Computed values

| Formula | Symmetry | System | Functional | Remark | Result | experiment |
|---|---|---|---|---|---|---|
| Ge2Bi2Te | - | sheet | r2SCAN meta-GGA | - | density of states within about 0.2 eV of the Fermi level 0.522 states/eV per atom | - |
| Ag2CuSb | Pmn21 | - | PBE+D3 | - | density of states within about 0.2 eV of the Fermi level 0.246 states/eV per atom | - |
| TiCo2PtSi4 | Pm | - | GGA-PBE | - | density of states within about 0.2 eV of the Fermi level 0.583 states/eV per atom | - |
| rock-salt cesium bromide | Fm-3m | - | r2SCAN meta-GGA | doubtful | hole mass (harmonic mean over directions) 1.655 m_e | - |
| Pb4SnSe5 | R-3m | (0001) plane strained biaxially by +1% | GGA-PBEsol | - | energy relative to the unstrained cell 1.238 meV/atom; mean in-plane stress, positive in tension 0.724 GPa | - |
| Heusler FeCo2In | Fm-3m | (001) plane strained biaxially by +1.5% | GGA-PBE | - | volume 13 Å³ per atom | unstrained FeCo2In (Fm-3m): volume 11.67 Å³/atom (diffraction) |
| PbGe7 | P3m1 | - | RPBE | - | volume 27 Å³ per atom | - |
| SnGeSi2O8 | Pm | (010) plane strained biaxially by +1% | GGA-PBE | - | energy relative to the unstrained cell 2.049 meV/atom; mean in-plane stress, positive in tension 3.616 GPa | - |
| BiGe2SbS5 | - | sheet | HSEsol | doubtful | ionization potential 6.0 eV | - |
| 3R-MoSSe | R3m | - | HSE06@PBE | - | computed smallest direct gap 2.199 eV | - |
| CsGeBr2I | Amm2 | - | HSE06@PBE | - | computed smallest direct gap 1.307 eV | - |
| Sr3Hf2ZrO9 | P4/mmm | (001) plane strained biaxially by +1.5% | SevenNet-l3i5 (machine-learned potential) | - | volume 15 Å³ per atom | - |